Calculated properties

- LuGaO3 (space group R3c): r2SCAN ΔEf -2.9 eV/atom
- NaSbTe2 (space group P3m1), (11-20)-oriented surface, 7.8 Å thick film: PBEsol (remark: doubtful: the cells may differ in a second way, such as a distortion that only some of them made, so their differences needn't come from the stated change) theoretical band gap 0.9 eV [measured: bulk NaSbTe2 (alloy, Fm-3m): band gap 0.47 eV]
- WMoC (space group Pna2_1): optB88-vdW DOS near EF (about ±0.4 eV) 0.533 states/eV per atom
- NbS2 (space group R-3m), sheet, 2 layers: LDA WF 5.6 eV
- alpha-germanium telluride, (11-20)-oriented surface, 12.5 Å thick film: revPBE E_vac − E_VBM 4.4 eV
- Ge5C (space group P3m1), (11-20)-oriented surface, 5.7 Å thick film: r2SCAN WF 4.8 eV
- 3R-MoSSe (space group R3m), isolated sheet, 4L: PBE+D3(BJ) (remark: doubtful) WF 3.6 eV
- InAl2P3 (space group Imm2), (010)-oriented surface, 12.0 Å thick film: PBE EA 4.4 eV
- ordered InAs0.5P0.5 (space group P3m1): r²SCAN+D3(BJ) volume 27 Å3/atom
- Al4Ga2TeSe5, sheet: PBEsol (remark: doubtful) EA 4.0 eV
- ZrRuN2 (space group R-3m), (11-20)-oriented surface, 9.9 Å thick film: PBE mean nearest-neighbour distance 2.132 Å, film thickness t from the outermost nuclear positions 8.248 Å, shortest interatomic distance 2.091 Å
- ordered AlAs0.5Sb0.5 (space group R3m), (11-20)-oriented surface, 10.6 Å thick film: PBE γ_surf 0.5 J m⁻²
- ordered Hf0.5Zr0.5O2 (space group Pmmn), (100)-oriented surface, 7.1 Å thick film: LAK E_vac − E_VBM 6.2 eV
- TaMoN2 (space group P6_3/mmc), neutral V_Ta, 32-atom supercell, referenced to the pure elements: LDA (remark: doubtful: it includes the strain energy of another functional's geometry) formation enthalpy 4.5 eV
- PbSi2C3 (space group Imm2), (100)-oriented surface, 9.8 Å thick film: HSE06 E_vac − E_VBM 5.5 eV
- ZrN (space group P63/mmc), neutral H interstitial, 36-atom cell, Zr-rich: PBEsol formation enthalpy 0.5 eV
- CdHgZn2S4 (space group Cm), (010)-oriented surface, 3.9 Å thick film: PBE+D3 EA 3.7 eV
- indium monosulfide (space group C2/m), isolated sheet, 5L: HSE03 theoretical smallest valence-to-conduction band gap at the same k-point 1.923 eV [measured: bulk InS (β, orthorhombic): smallest direct gap 2.58 eV]
- ordered Sn0.5Ge0.5Te (space group Cm), (010)-oriented surface, 10.7 Å thick film: HSE06@PBE EA 4.0 eV
- TiWCN (space group P3m1), (11-20)-oriented surface, 7.2 Å thick film: LDA WF 4.5 eV
- MnP-type IrSi (space group Pnma), Ga substituting for Si, 1 in 16: PBE cell length a 5.617 Å, unit cell dimension b 3.221 Å, c-axis lattice parameter 6.380 Å, average bond length at the dopant site (8 nearest neighbors) 2.625 Å, relative change in volume per atom 0.135 %
- MgTiB4 (space group P6/mmm), (11-20) surface, 9.0 Å film: LDA theoretical band gap 0.0 eV
- YPdGe (space group F-43m): PBE DOS near EF (about ±0.2 eV) 1.136 states/eV per atom, average band velocity magnitude at EF 2.594 10⁵ m/s
- InGaP2 (space group Pmn21), (110) surface, 10.7 Å film: PBE+D3(BJ) E_vac − E_VBM 4.7 eV